DFT results

GGA-PBE run on bcc iron finished: volume = 11 Å³/atom; vs measured: volume = 11.78 Å³/atom (diffraction)
PET-MAD-S 1.6+D3(BJ) (machine-learned potential) run on ordered GaTe0.75Se0.25 in P-3m1, P-3m1 order with 0% unlike pairs finished: volume = 29 Å³/atom
GGA-PBE run on Ru2RhAl3 in Pmmm finished: volume = 14 Å³/atom
AM05 run on MnZnSe2 in P3m1, -2.4% biaxial strain in the (11-20) plane finished: volume = 24 Å³/atom
MS2 run on ordered SrHf0.5Ti0.5O3 in C2/m finished: volume = 13 Å³/atom
GGA-PBE run on HgCdTe2 in P-4m2 finished: volume = 36 Å³/atom
GGA-PBEsol run on MgV2O4 in I41/amd finished: volume = 10 Å³/atom; vs measured: MgV2O4 (Fd-3m): volume = 10.66 Å³/atom (diffraction)
GGA-PBEsol run on Re3MoO12 in I4mm, at 6 GPa finished: volume = 13 Å³/atom
PET-OMAD-S+D3(BJ) (machine-learned potential) run on AlB3N2P2 in Pmm2 finished: volume = 12 Å³/atom
DFT-LDA run on t-hafnia finished: volume = 11 Å³/atom; vs measured: HfO2 (P21/c): volume = 11.53 Å³/atom (diffraction)
SevenNet-0+D3(BJ) (machine-learned potential) run on chromium(II) fluoride in P21/c, +1.5% uniaxial strain along [100] (remark: doubtful: it relaxed to a cell whose proportions differ from the given one's by over 8%) finished: volume = 13 Å³/atom; vs measured: unstrained CrF2 (P21/c): volume = 12.96 Å³/atom (diffraction)
SevenNet-l3i5 (machine-learned potential) run on TaVS5 in Pmm2, at 9 GPa (remark: doubtful) finished: volume = 19 Å³/atom
GGA-PBE run on RuCoSi4 in R-3m, at 8 GPa finished: volume = 14 Å³/atom
GGA-PBEsol run on LiAg3O2 in Pn-3m finished: volume = 14 Å³/atom; vs measured: LiAg3O2 (Ibam): volume = 14.10 Å³/atom (diffraction)
r²SCAN run on WSe3 in P4/ncc finished: volume = 30 Å³/atom
GGA-PBE run on bismuth oxyselenide in I4/mmm, at 1.5 GPa finished: volume = 19 Å³/atom; vs measured: Bi2O2Se (I4/mmm) at ambient pressure: volume = 18.49 Å³/atom (diffraction)